Simulation summary

NiAs-type chromium antimonide(11-20) slab, film thickness 6.0 Å
functional: DFT-PBE
surface energy: 1.07 J/m2

WMo3SSe7 (Cm), sheet, 1 layer
functional: PBE+D3(BJ)
remark: doubtful
VBM depth below vacuum: 5.37 eV

TiO2 (titanium dioxide), slab model of the (001) surface, thickness t ≈ 9 Å
functional: DFT-PBEsol
VBM depth below vacuum: 6.64 eV

w-boron nitride(10-10) slab, film thickness 8.8 Å
functional: DFT-PBEsol
surface energy: 2.28 J/m2

monoclinic Pt3Ag2(001) slab (C2/m), film thickness 9.0 Å
functional: DFT-r2SCAN
avg. NN distance rNN: 2.730 Å
geometric slab thickness excluding atomic radii: 8.164 Å
smallest interatomic separation: 2.704 Å

RbAuSe (Cmcm), neutral Rb vacancy, under +1.6% of biaxial strain in the (100) plane, 24-atom cell
functional: PBE+D3(BJ)
remark: doubtful: the moment doesn't fit the electron count, so bands are partly filled on this k-mesh
cell spin magnetic moment: 0.777 μB
largest local spin magnetic moment μ_spin: 0.115 μB

monoclinic Ti6C5N (C2/m), O substitutional on C (site 1 of 3), on 1 of 15 sublattice sites
functional: SevenNet-0 (machine-learned potential)
substitutional energy: -4.02 eV

monoclinic AlBN2(010) slab (Cm), film thickness 4.1 Å
functional: optB88-vdW
VBM depth below vacuum: 5.13 eV

trigonal Co2NiSi6 (P-3m1), Zn substitutional on Si (next to 4 Co), on 1 of 24 sublattice sites
functional: DFT-PBE
remark: doubtful
substitutional energy: 1.19 eV

rock-salt lithium bromide(001) slab, film thickness 13.5 Å
functional: SCAN
calculated E_gap: 5.82 eV
experiment: bulk LiBr (Fm-3m): optical gap 7.2 eV (lowest absorption peak)

tetragonal GeSc2Te4 (I-4m2)
functional: DFT-PBE
calculated E_gap: 0.24 eV

tetragonal TlInSe2 (I4/mcm), (101) surface, 5.2 Å film
functional: HSE06@PBE
calculated minimum direct band gap: 2.239 eV
experiment: TlInSe2 (TlSe type, I4/mcm): smallest direct gap 1.36 eV (single crystal, forbidden direct transition, extrapolated to zero pressure, optical absorption)

YScInAlN4 (Pm)
functional: vdW-DF
remark: doubtful: it includes the strain energy of another functional's geometry
YSc2AlN4–YIn2AlN4 mixing energy (R3m endmembers as reference): 24.71 meV per atom

monoclinic MoReS4 (Pm)
functional: PBE+D3(BJ)
a: 5.456 Å
b-axis lattice constant: 3.111 Å
unit-cell parameter c: 6.266 Å
mass density: 6.693 g/cm^3
avg. NN distance rNN: 2.385 Å
angle between the a and c axes of the conventional cell: 106.8 °

trigonal ScInAl2N4 (P3m1), neutral N monovacancy (next to 3 Al and 1 Sc), supercell of 32 atoms
functional: DFT-PBE
remark: doubtful
cell spin magnetic moment: 0.217 μB
largest local spin magnetic moment μ_spin: 0.038 μB

BaSrCa4F12 (C2/m)
functional: DFT-PBE
avg. distance from Ba to its 8 NNs: 2.620 Å
avg. distance from Sr to its 8 NNs: 2.511 Å

triclinic W2Mo2S7Te (P1), P substitutional on S (site 7 of 7), on 1 of 14 sublattice sites
functional: rVV10
a: 3.266 Å
b-axis lattice constant: 5.641 Å
unit-cell parameter c: 13.17 Å
average of the 3 shortest interatomic distances from the doping site: 2.452 Å
volumetric strain based on volume per atom: -0.196 %

tetragonal ordered Zr0.5Ti0.5O2 (I-4m2)
functional: SevenNet-l3i5 (machine-learned potential)
formation energy per atom: -3.16 eV per atom
experiment: ZrTiO4 (orthorhombic alpha-PbO2 type, disordered, Pbcn): formation enthalpy -2015 kJ/mol (powder, 298 K, oxide-melt solution calorimetry with tabulated oxide enthalpies)

HfZr2N3 (I4/mmm)
functional: DFT-r2SCAN
a: 3.224 Å
unit-cell parameter c: 13.72 Å

4H-silicon carbide(10-10) slab, 10.7 Å layer with hydrogen surface passivation
functional: DFT-PBE
film thickness t between the outermost non-hydrogen atom centers: 9.795 Å
minimum pair distance r_min (H atoms omitted): 1.883 Å

HfPtSi (Pnma), (010) surface, 3.9 Å film
functional: PET-OMat-S (machine-learned potential)
surface energy: 2.00 J/m2

monoclinic InGa2AlP4 (Cm)
functional: PBE0@PBE
calculated minimum direct band gap: 2.894 eV

Ca3BN3 (P4/mmm), (110) surface, 7.6 Å film
functional: SevenNet-l3i5 (machine-learned potential)
surface energy: 0.54 J/m2

rhombohedral ordered In0.4Al0.6As (R3m)
functional: PET-OMat-S (machine-learned potential)
bulk modulus K: 58 GPa